Simulation summary

Q: What does LAK give for orthorhombic K<sub>2</sub>O<sub>2</sub> (potassium peroxide) (space group Cmce)?
A: The calculated E<sub>gap</sub> is 2.81 eV.

Experimentally, Zr2InC (P63/mmc) has a = 3.34, c = 14.91 Å (MAX phase).
Q: What does PBE0 give for Zr2InC MAX phase (space group P63/mmc)?
A: The a is 3.347 angstrom and the unit-cell parameter c is 15.034 angstrom.

Experimentally, KTaO3 (Pm-3m) has a Debye temperature of 311 K (single crystal).
Task: estimate the PBE+D3 result for KTaO3 (space group Pm-3m).
Answer: longitudinal sound speed c<sub>l</sub> 7.24 km s⁻¹, v<sub>T</sub> 4.27 km s⁻¹ and Debye characteristic temperature 597 K

Q: What does BLYP give for tetragonal Fe<sub>3</sub>P (triiron phosphide) (space group I-4)?
A: The shear modulus of a randomly oriented polycrystal is 55.1 GPa, the E (polycrystalline average) is 148 GPa, the isotropic Poisson ratio ν is 0.338, the elastic stiffness coefficient c<sub>11</sub> is 198 GPa, the elastic stiffness coefficient c<sub>12</sub> is 136 GPa and the elastic stiffness coefficient c<sub>13</sub> is 119 GPa.

Task: estimate the vdW-DF3-opt2 result for monoclinic Nb<sub>2</sub>Cs<sub>3</sub>AsSe<sub>11</sub> (space group Cc).
Answer: heat of formation -0.77 eV per atom

When CoSb3 (Im-3) is measured, the shear modulus is 60 GPa (skutterudite, 298 K, 99% dense), the Young's modulus is 136 GPa (skutterudite, 298 K, 99% dense) and the Poisson's ratio is 0.23 (skutterudite, 298 K, 99% dense).
Task: estimate the BLYP result for CoSb3 (space group Im-3).
Answer: shear modulus of a randomly oriented polycrystal 50.0 GPa, E (polycrystalline average) 120 GPa, isotropic Poisson ratio ν 0.204, elastic stiffness coefficient c<sub>11</sub> 148 GPa, elastic stiffness coefficient c<sub>12</sub> 27.7 GPa and elastic stiffness coefficient c<sub>13</sub> 27.7 GPa

Q: What does B3LYP give for marcasite-type RuAs2 (space group Pnnm) (on the r2SCAN structure)?
A: The calculated minimum direct band gap is 1.94 eV.

In experiments on Ba3Tb2P4S16 (Pbcn), the volume is 24.74 Å³/atom (293 K, diffraction).
Q: What does PBE0 give for Ba3Tb2P4S16 (space group Pbcn)?
A: The volume per atom is 25.6 Å³/atom.

In experiments on PdSc (Pm-3m), a = 3.282 Å (CsCl type).
Q: What does r2SCAN0 give for cubic PdSc (space group Pm-3m)?
A: The a is 3.289 angstrom.

As measured, HgCl2 (Pnma) has a = 12.776, b = 5.986, c = 4.333 Å (on the paper's own axes).
Task: estimate the revPBE+D3 result for orthorhombic HgCl<sub>2</sub> (mercury dichloride) (space group Pnma).
Answer: a 12.633 angstrom, length of lattice vector b 6.019 angstrom and unit-cell parameter c 4.339 angstrom

Experimentally, BaCO3 (Pnma) has a volume of 15.23 Å³/atom (298 K, diffraction).
Task: estimate the PBE result for witherite (barium carbonate).
Answer: volume per atom 15.7 Å³/atom

Measurements on Li2MoO6Te (P21/c) find a volume of 12.17 Å³/atom (293 K, diffraction).
Q: What does HSE06+D3 give for monoclinic Li<sub>2</sub>MoO<sub>6</sub>Te (space group P2<sub>1</sub>/c)?
A: The volume per atom is 11.6 Å³/atom.

Q: What does vdW-DF2 give for MnWO4 (space group P2/c) (remark: in its own antiferromagnetic order)?
A: The net magnetic moment μ is 0.00 Bohr magnetons per atom.

When InTe (Fm-3m) is measured, the volume is 29.22 Å³/atom (diffraction).
Task: estimate the SCAN result for indium monotelluride-II.
Answer: volume per atom 29.9 Å³/atom

In the lab, CrNaSi2O6 (C2/c) shows a bulk modulus of 134 GPa (with a fitted pressure derivative of 2.0, by high-pressure x-ray diffraction, on a single crystal).
Q: What does revPBE give for CrNaSi<sub>2</sub>O<sub>6</sub> pyroxene?
A: The bulk modulus B is 112 GPa.

Q: What does AM05 give for monoclinic CuHgSe<sub>2</sub>O<sub>6</sub> (space group P2<sub>1</sub>/c) (remark: it relaxed far from the starting structure; in its own antiferromagnetic order)?
A: The net magnetic moment μ is 0.00 Bohr magnetons per atom.